{"compound": "GeIBr", "space_group": "C2/m", "method": "rVV10", "computed smallest valence-to-conduction band gap at the same k-point [eV]": 1.941}
{"compound": "LaGe2NbO8", "space_group": "I-4", "method": "CAM-B3LYP", "computed smallest valence-to-conduction band gap at the same k-point [eV]": 7.554, "shear modulus (VRH average) [GPa]": 63.33, "Hill Young's modulus E_H [GPa]": 171.6, "elastic stiffness coefficient c11 [GPa]": 343.5, "elastic stiffness coefficient c12 [GPa]": 180.7, "elastic stiffness coefficient c13 [GPa]": 135.6}
{"compound": "HfW2O8", "space_group": "P-3m1", "system": "-1.6% equibiaxial strain in (0001)", "method": "DD-r2SCANH", "computed smallest valence-to-conduction band gap at the same k-point [eV]": 6.835}
{"compound": "Sr4HfPbO8", "space_group": "P2/m", "system": "[001]–[010] shear strain: +4.5%", "method": "GW (G0W0@PBEsol)", "computed smallest valence-to-conduction band gap at the same k-point [eV]": 3.085}
{"compound": "MgCd4Hg3S8", "space_group": "P3m1", "method": "HISS", "computed smallest valence-to-conduction band gap at the same k-point [eV]": 1.731}
{"compound": "SnZn4Se5", "space_group": "Imm2", "method": "DFT-HSE06", "computed smallest valence-to-conduction band gap at the same k-point [eV]": 1.723}
{"compound": "Mg2NF", "space_group": "R-3m", "method": "DFT-HSE06", "computed smallest valence-to-conduction band gap at the same k-point [eV]": 2.017}
{"compound": "Sc2CF2 MXene", "space_group": "P-3m1", "system": "on the lattice of In2CF2", "method": "DFT-HSE06", "computed smallest valence-to-conduction band gap at the same k-point [eV]": 2.683}
{"compound": "BaSrLa4Cd2O10", "space_group": "I422", "system": "in the BaSrLa4Zn2O10 lattice", "method": "HISS", "computed smallest valence-to-conduction band gap at the same k-point [eV]": 5.043}
{"compound": "Bi4SOSe2Cl4", "space_group": "Cm", "system": "+4.5% [001] uniaxial strain, lateral dimensions fixed", "method": "HSE06+D3(BJ)", "computed smallest valence-to-conduction band gap at the same k-point [eV]": 2.388}
{"compound": "NaYSSe", "space_group": "R3m", "method": "revPBE0", "computed smallest valence-to-conduction band gap at the same k-point [eV]": 4.581}
{"compound": "Ga2Al3P4As", "space_group": "Imm2", "system": "+2.4% equibiaxial strain in (010)", "method": "TASK", "computed smallest valence-to-conduction band gap at the same k-point [eV]": 2.249}
{"compound": "In2AlNP2", "space_group": "I-4m2", "method": "DFT-HSE06", "computed smallest valence-to-conduction band gap at the same k-point [eV]": 0.757, "hole eff. mass (directional harmonic avg.) [m0]": 0.242, "shear modulus (VRH average) [GPa]": 45.80, "Hill Young's modulus E_H [GPa]": 118.3, "elastic stiffness coefficient c11 [GPa]": 170.6, "elastic stiffness coefficient c12 [GPa]": 41.23}
{"compound": "BeCd3S3Se", "space_group": "P3m1", "system": "under 1 GPa pressure", "method": "DFT-PBEsol", "computed smallest valence-to-conduction band gap at the same k-point [eV]": 0.950}
{"compound": "skutterudite CoSb3", "system": "under 1 GPa pressure", "method": "DFT-HSE06", "computed smallest valence-to-conduction band gap at the same k-point [eV]": 0.826, "lab value": "CoSb3 (skutterudite, Im-3) at ambient pressure: band gap 0.2 eV (approximate value)"}
{"compound": "antiperovskite Mg3NSb", "system": "under 2 GPa pressure", "method": "DFT-HSE06", "computed smallest valence-to-conduction band gap at the same k-point [eV]": 1.551, "lab value": "Mg3NSb (Pm-3m): smallest direct gap 1.3 eV (film, 295 K, optical absorption onset)"}